DFT results

Q: What does BLYP give for orthorhombic Cs2CuCl4 (space group Pnma)?
A: The lattice constant a is 10.331 angstrom, the unit-cell edge length b is 8.036 angstrom and the unit-cell parameter c is 12.867 angstrom.
Measurements on it find a = 9.65, b = 7.48, c = 12.35 Å (orthorhombic, 0.3 K, Pnma setting, quoted from earlier diffraction work, on the paper's own axes).

Task: estimate the PBE+D3 result for B20 FeGe.
Answer: lattice constant a 4.612 angstrom
When it is measured, a = 4.7 Å (cubic B20).

Task: estimate the G0W0@PBE result for Ba2SmInTe5 (space group Cmc21) (on the r2SCAN+rVV10 structure) (remark: 4f levels left out).
Answer: computed min. direct gap 1.49 eV

Task: estimate the revPBE result for γ-CuBr (space group F-43m).
Answer: mean atomic volume 24.5 Å³ per atom
In experiments on CuBr (F-43m), the volume is 23.03 Å³/atom (diffraction).